Measurements on unstrained Ni2GeO4 (cubic, Fd-3m) find an ordered moment of 2.2 μB (for Ni, 4.2 K). According to optB86b-vdW, spinel nickel germanate (ε_biax = -1% in the (001) plane) has a largest local magnetic moment (spin contribution) of 1.549 Bohr magnetons. As measured, MnO (Fm-3m) has an ordered moment of 5 μB (for Mn, neutron diffraction). According to TM, MnO (manganese(II) oxide) (R3m) has a largest local magnetic moment (spin contribution) of 4.169 Bohr magnetons. At the HSE12 level, Mo2InGaO8 (Imm2) shows a largest local magnetic moment (spin contribution) of 0.681 Bohr magnetons and a mixing energy relative to MoGaO4 and MoInO4 in the I41md structure of 27.46 meV/atom. At the DFT (r2SCAN) level, KFeO3 (R3) shows a largest local magnetic moment (spin contribution) of 2.427 Bohr magnetons. According to DFT-PBEsol, Cd2MnS3 (P63mc) (lattice fixed to that of Cd2ZnS3) has a largest local magnetic moment (spin contribution) of 4.208 Bohr magnetons. According to DFT (r2SCAN), CsNdS2 (P63/mmc) (under 3 GPa pressure) has a largest local magnetic moment (spin contribution) of 2.997 Bohr magnetons. In the lab, NiWO4 (P2/c) shows an ordered moment of 2.25 μB (for Ni, by neutron diffraction, on a single crystal). According to LDA+U, NiWO4 (nickel tungstate) (P2/c) ((010) plane strained biaxially by +1.5%, remaining dimensions unchanged) (remark: not the ground state) has a largest local magnetic moment (spin contribution) of 1.781 Bohr magnetons. At the DFT (r2SCAN) level, LiLu2RuO6 (P21/c) (lattice fixed to that of LiLa2RuO6) (remark: doubtful: differences from other cells or methods may come from unequal k-meshes, smearings or other settings) shows a largest local magnetic moment (spin contribution) of 1.833 Bohr magnetons. At the PBEsol+U level, Rb2MnCl4Br2 (I4/mmm) shows a largest local magnetic moment (spin contribution) of 3.523 Bohr magnetons. According to mBJ, RbOsF6 (R-3m) has a largest local magnetic moment (spin contribution) of 2.609 Bohr magnetons. At the LDA+U level, CoPt3O6 (Cmmm) (under 2 GPa pressure) (remark: not the ground state) shows a largest local magnetic moment (spin contribution) of 2.698 Bohr magnetons. According to PBEsol+SOC, VCl2 (C2/m) has a largest local magnetic moment (spin contribution) of 2.499 Bohr magnetons and a max. abs. orbital moment on a single atom of 0.030 Bohr magnetons. At the LAK level, Fr2MnI5Cl (I4mm) shows a largest local magnetic moment (spin contribution) of 3.649 Bohr magnetons. At the PBEsol+SOC level, La2GaFeO6 (R-3) (remark: not the ground state) shows a largest local magnetic moment (spin contribution) of 3.937 Bohr magnetons and a max. abs. orbital moment on a single atom of 0.020 Bohr magnetons. At the PBEsol+SOC level, Sc4IrAu (P4/mmm) (remark: doubtful: a missing or small moment may come from starting with too little spin, or none) shows a largest local magnetic moment (spin contribution) of 0.000 Bohr magnetons. According to hybrid DFT (HSE06), Mn4ZnSSeTe3 (Cm) (remark: not the ground state) has a largest local magnetic moment (spin contribution) of 4.628 Bohr magnetons. At the vdW-DF2 level, Cs2V2Br5Cl (Amm2) (remark: not the ground state) shows a largest local magnetic moment (spin contribution) of 2.629 Bohr magnetons. At the DFT (LDA) level, La2InFeO6 (R-3) (lattice fixed to that of La2GaFeO6) shows a largest local magnetic moment (spin contribution) of 4.044 Bohr magnetons. At the PBEsol+U level, Ba2TiMnO6 (Fm-3m) (lattice fixed to that of Ba2ZrMnO6) shows a largest local magnetic moment (spin contribution) of 3.186 Bohr magnetons. At the HISS level, CaFeOS (P21) (ε_biax = +2.4% in the (100) plane) shows a largest local magnetic moment (spin contribution) of 3.392 Bohr magnetons, an energy relative to the unstrained structure of 9.144 meV/atom and an average in-plane stress (σ_xx + σ_yy)/2 (tensile > 0) of 3.353 GPa. According to SCAN+rVV10, MnNiPdO6 (P312) has a largest local magnetic moment (spin contribution) of 2.749 Bohr magnetons. According to DFT-PBEsol, RbCrF6 (R-3) (ε_biax = -2.4% in the (0001) plane) has a largest local magnetic moment (spin contribution) of 0.884 Bohr magnetons, an energy relative to the unstrained structure of 1.654 meV/atom and an average in-plane stress (σ_xx + σ_yy)/2 (tensile > 0) of -0.796 GPa. At the r²SCAN+D3(BJ)-ATM level, ZrVBr6 (P-31m) (under 1.5 GPa pressure) shows a largest local magnetic moment (spin contribution) of 2.486 Bohr magnetons. Experimentally, MnTe (NiAs type, P63/mmc) has an ordered moment of 5 μB (for Mn). At the optB88-vdW+U level, MnTe (manganese telluride) (Cmc21) shows a largest local magnetic moment (spin contribution) of 4.534 Bohr magnetons.